Sn1 Te10 Zr1 (Amm2, no. 38), at 8 GPa
functional: rev-vdW-DF2
remark: doubtful: it relaxed to a cell whose proportions differ from the given one's by over 8%
cell volume per atom: 27.5 Å³/atom

Al5 Ir2 Ti1 (I4/mmm, no. 139)
functional: MACE-MPA-0 (machine-learned potential)
cell volume per atom: 15.0 Å³/atom

Co1 Ga1 Ni2 (P4/mmm, no. 123), -2% biaxial strain in the (001) plane
functional: SevenNet-l3i5 (machine-learned potential)
cell volume per atom: 11.3 Å³/atom

Mn1 Pd5 Si1 (P4/mmm, no. 123), +1.2% biaxial strain in the (001) plane
functional: TPSS
cell volume per atom: 15.1 Å³/atom

magnesium metagermanate (R-3, no. 148), R-3 order with 62% unlike pairs
functional: HSE06
cell volume per atom: 9.8 Å³/atom
measured: MgGeO3 (C2/c): volume 10.88 Å³/atom (293 K, diffraction)

Fe1 Mn2 Pd2 Pt1 (P4mm, no. 99), +3% uniaxial strain along [110]
functional: r2SCAN+rVV10
remark: not the ground state
cell volume per atom: 14.6 Å³/atom

Co3 Rh1 Ru2 (Pmm2, no. 25)
functional: PBEsol
cell volume per atom: 11.9 Å³/atom

C7H6P2 (P21)
functional: HSE06+D3
cell volume per atom: 12.3 Å³/atom

In1 Pd3 Zn2 (P4/mmm, no. 123)
functional: PET-MAD-S 1.6 (machine-learned potential)
cell volume per atom: 15.1 Å³/atom

tellurium trioxide (P6_322, no. 182)
functional: WC
cell volume per atom: 11.0 Å³/atom
measured: TeO3 (R-3c): volume 11.35 Å³/atom (diffraction)

C9H4Cl3IO (P-1, no. 2), at 3 GPa
functional: r2SCAN+D3(BJ)
cell volume per atom: 12.7 Å³/atom
measured: C9H4Cl3IO (P-1) at ambient pressure: volume 15.76 Å³/atom (296 K, diffraction)

IrPd5Ni6 (Pmm2)
functional: PBEsol
cell volume per atom: 12.6 Å³/atom